Calculated properties

Heusler Co2MnGa in Fm-3m / DFT (PBEsol) / θD from elastic constants: 483.4 K [expt.: Debye temperature = 360 K (L21 full Heusler, single crystal, calorimetric, specific heat)]
Na2AlGaTe4 in Pc, monoclinic / PET-OMat-S (machine-learned potential) / incompressibility: 21 GPa
ytterbium oxysulfide (Yb2O2S) in P-3m1, trigonal, at 3 GPa / DD-PBE0 (remark: 4f levels left out) / calculated min. direct gap: 4.572 eV
BaZn2As2 in P-3m1, trigonal, +1% biaxial strain in the (0001) plane / r²SCAN-L / onset of the high-absorption region (α ≥ 10/μm): 1.611 eV / reflectance at 589 nm: 41.52 % / index of refraction n for 589 nm light: 3.997 / imaginary refractive index (589 nm): 1.540 / index of refraction n for 193 nm light: 1.042 / imaginary refractive index (193 nm): 2.195
Mg3HgN2O in P4/mmm, tetragonal / DFT (r2SCAN) / formation energy per atom: -1.08 eV/atom
Y8Te3Se in Amm2 / MACE-MPA-0 (machine-learned potential) / volume per atom: 26.9 Å3/atom
Rh2Al3 in I4/mmm, tetragonal / hybrid DFT (HSE06) / calculated energy gap: 0.00 eV
Hf2PdS6 in P-1, triclinic / HSE06+D3 (remark: doubtful: two programs disagree under rev-vdW-DF2) / direction-averaged hole mass mh (harmonic mean): 1.130 m0